Computed values

magnesium antimonate (P4₂/mnm, #136)
functional: HSE06
calculated minimum direct band gap: 3.30 eV
calculated Eg (with SOC): 3.31 eV
mass density: 6.02 g/cm³
energy above the lowest-energy combination of other phases: -141 meV per atom
experiment: optical gap 4.3 eV (powder, optical), density 5.99 g/cm³ (byströmite, calculated from X-ray cell)

CoMoB (Pnma, #62)
functional: RPBE
RPBE ΔE_ads(*H): -0.71 eV

magnesium metasilicate (C2/c, #15)
functional: HSE06
calculated minimum direct band gap: 6.20 eV
experiment: MgSiO3 (enstatite, Pbca): band gap 8.8 eV (300 K, normal-incidence specular reflectance)

CdSb₂Se₄ (C2/m, #12)
functional: the study of doping limits (r2SCAN+rVV10, against HSE06's band edges)
p-type doping limit relative to the valence band maximum: 0.41 eV
upper limit of the Fermi level under n-type doping, measured down from the CBM: 0.52 eV

In₂Ca₃O₆ (Pmc2₁, #26), vanadium-on-In substitution
functional: r2SCAN, against HSE06's band edges
EC − ED: 0.99 eV
deepest defect level measured from the nearest band edge: 1.77 eV

CdSrSbH (P3m1, #156)
functional: r2SCAN+rVV10
compression modulus: 43 GPa

L12 Au₃Ag (Pm-3m, #221)
functional: r²SCAN
E_form: -0.1 eV/atom

GaScZnO₄ (R3m, #160)
functional: HSE06
net spin moment: 0.0 μ_B/atom

GaSr₂GeP (Cmc2₁, #36)
functional: HSE06
calculated band gap: 0.0 eV

V₂Zr₂C₃ (C2/m, #12), interstitial Be (Beᵢ)
functional: r²SCAN
binding energy (BE) of one additional Be atom: -1.33 eV
relaxation volume of one Be interstitial: 7.0 Å^3
Be-induced change in net cell magnetic moment (one atom added): 0.00 μ_B

Ga36Se35S (P3m1)
functional: HSE06+D3
volume: 24 A^3/atom

Zr₃MnSe₈ (R-3m, #166)
functional: r2SCAN+rVV10
volume: 25 A^3/atom

Mo3N2 (Immm), (011) surface
functional: r2SCAN+rVV10
WF: 4.9 eV

AgCuCdSnSe4 (I-4), (112) surface
functional: r²SCAN
surface energy γ: 0.4 J/m^2

Mo7TeBr16Cl8 (Cm)
functional: r2SCAN+U+rVV10
shear elastic modulus: 6 GPa
Young modulus: 17 GPa

(010) InGd₃Si surface (Cmmm, #65)
functional: r²SCAN
WF: 3.1 eV

W₃V₄ (I4/mmm, #139)
functional: r²SCAN
E_form: -0.1 eV/atom

Ga₂BaSe₄ (Cccm, #66)
functional: r2SCAN+U ΔSCF, scaled to measurement
lowest Ce³⁺ 4f–5d absorption energy: 2.93 eV
Ce³⁺ 5d–4f emission energy: 2.84 eV

La₂C (R-3m, #166)
functional: r2SCAN+rVV10
mass density: 5.80 g/cm³
cohesive energy (E_coh): 5.61 eV/atom
total density of states (TDOS) at EF: 0.598 per eV per atom

PtLu (Pnma, #62)
functional: r²SCAN
net spin moment: 0.0 μ_B/atom

Pd₃Sr₄Ge (Pmm2, #25)
functional: r²SCAN
volume: 28 A^3/atom

Y3ThP4 (Cmmm), (201) surface
functional: r2SCAN+rVV10
WF: 3.4 eV

V-phase AlSc₂Si₂
functional: r2SCAN+rVV10
compression modulus: 109 GPa

BaTeF₆ (Fdd2, #43)
functional: r2SCAN+rVV10
calculated band gap: 6.0 eV